Calculated properties

Formula; Space group; System; Method; Remark; Lowest Ce³⁺ 4f–5d absorption energy [eV]; Ce³⁺ 5d → 4f emission band position [eV]
monoclinic LuGdSiO5; P21/c; -; r2SCAN+U ΔSCF, scaled to measurement; -; 3.44; 2.74
hexagonal YGd3SrSi3O13; P63; -; r2SCAN+U ΔSCF, scaled to measurement; -; 3.86; 3.38
Gd2Si2O7; P21/c; -; r2SCAN+U ΔSCF, scaled to measurement; -; 3.46; 3.01
orthorhombic Al4Gd3SiO11N; F222; site: Gd4; PBEsol ΔSCF, scaled to measurement; -; 2.44; 2.07
tetragonal Mg3La2Si3O12; I41/acd; -; r2SCAN+U ΔSCF, scaled to measurement; in a strongly distorted host; 2.45; 2.09
NaGdI4; P2/m; -; PBEsol ΔSCF, scaled to measurement; -; 3.09; 2.82
tetragonal Al4Gd2CaSiO12; I41/acd; -; PBEsol ΔSCF, scaled to measurement; -; 2.69; 2.42